the RPA on the rivals' mixture (on r2SCAN's orbitals) run on MgNiSi2 (P21/m) finished: RPA energy relative to competing phases = 22 meV atom⁻¹
r²SCAN run on Y7InO12 (No. 1), no spin finished: density ρ = 5.22 g/cc, cohesive energy (E_coh) = 6.83 eV per atom
HSE06 run on GaV3O8 (Cm) finished: E_form = -2.37 eV per atom
r2SCAN+rVV10 run on keatite (SiO2) (No. 96) finished: E_form = -3.04 eV per atom [experiment: SiO2 (phase not stated): formation enthalpy -910.9 kJ/mol (298 K)]
the study of adsorption in HSE06+D4 (starting from r2SCAN's structures) run on AgPSe(100) surface (No. 62) finished: H adsorption energy (HSE06+D4) = 0.66 eV
r²SCAN run on Mg2MnWO6 (No. 146) finished: magnetic moment = 0.00 Bohr magnetons per atom
r2SCANh run on Zn15BeTi16O48 (No. 146) finished: E_form = -2.69 eV per atom
r²SCAN run on ScTi2O5 (No. 63) finished: density ρ = 3.80 g/cc, ΔE vs. competing phases = 0 meV atom⁻¹, cohesive energy (E_coh) = 6.90 eV per atom
r²SCAN run on Na2MnAs2 (No. 72) finished: E_form = -0.46 eV per atom
r²SCAN run on V2ZnC (P63/mmc) finished: calculated energy band gap = 0.00 eV
r²SCAN run on Fe5Al2Ge (No. 139) finished: E_form = -0.13 eV per atom
an optimally tuned hybrid (PBE-based, with a spin-orbit correction) run on Cu2ZnGeSe2S2 (No. 31) finished: offset of the lowest direct gap above the band gap, calculated with the optimally tuned hybrid = 0.00 eV
r²SCAN run on Ba3Bi4O12 (No. 229) finished: atomic volume = 16.5 Å³ per atom
r²SCAN run on MgIn2SnAs4 (No. 121) finished: bulk elastic modulus = 55 GPa
DD-r2SCANH with spin-orbit coupling run on Ca4ZnO5 (No. 79) finished: smallest vertical gap relative to the band gap E_g, both from DD-r2SCANH = 0.05 eV
r2SCANh run on Cu3VTe4 (No. 215) finished: E_form = -0.35 eV per atom
r2SCAN+rVV10 run on LaTe3 (No. 63), no spin finished: E_form = -1.25 eV per atom
r²SCAN run on Cd3SiO5 (P4/nmm) finished: G = 45 GPa, elastic modulus (E) = 121 GPa
BEEF-vdW, on RPBE's structures run on Co2GaSn (Fm-3m), (110) surface finished: adsorption energy ΔE_O calculated with the BEEF-vdW functional = -0.15 eV
RPBE run on Sr3Cu2Ga3 (C2/m), (001) surface finished: RPBE adsorption energy of H = -0.44 eV, energy of adsorption of OH (GGA-RPBE) = -1.99 eV, RPBE adsorption energy of H relative to that of OH = 1.55 eV
optB86b-vdW run on NaNb2Te4 (No. 156) finished: density ρ = 6.32 g/cc, ΔE vs. competing phases = 47 meV atom⁻¹, N(E_F) = 0.63 per eV per atom
r²SCAN run on Cu3Au-type Pt3In(111) surface finished: electron work function = 4.90 eV
r²SCAN run on B20 NiSi (No. 198) finished: bulk elastic modulus = 204 GPa [experiment: bulk modulus 161 GPa (powder, diamond anvil cell XRD at room temperature)]
r2SCAN, against HSE06's band edges run on Cu6Zn3Sn3Se4S8 (Cm), interstitial Co finished: donor energy level below the bottom of the conduction band = 0.27 eV, energy separation between the deepest defect level and the nearest band edge = 0.27 eV
r2SCAN+rVV10 run on KBa2I5 (No. 14) finished: atomic volume = 43.0 Å³ per atom
HSE06+D3 run on MgZn2S3 (No. 36) finished: calculated minimum vertical gap between the valence and conduction bands = 3.97 eV, density ρ = 3.46 g/cc, ΔE vs. competing phases = 45 meV atom⁻¹
derived from HSE06, and from the study of self-trapping (r2SCAN, with the carrier's self-interaction removed), with any spin-orbit correction run on CaGe(BO3)2 (R-3) finished: calculated band gap (including any spin-orbit correction) minus the self-trapped hole level depth = 4.48 eV
r²SCAN run on NaInS2 (No. 166) finished: ε_∞ (r2SCAN) = 5.34
r2SCAN+rVV10 run on LiCuIn2Se4 (No. 82) finished: formation energy of the most stable exchange antisite pair = -0.02 eV
r²SCAN run on MnNi4Ga3 (No. 166) finished: E_form = -0.37 eV per atom
GW (G0W0 from HSE06) run on AgHg2GaSe4 (No. 121), start: HSE06 finished: calculated energy band gap = 0.72 eV
r²SCAN run on Cs16OF15 (No. 166) finished: atomic volume = 24.2 Å³ per atom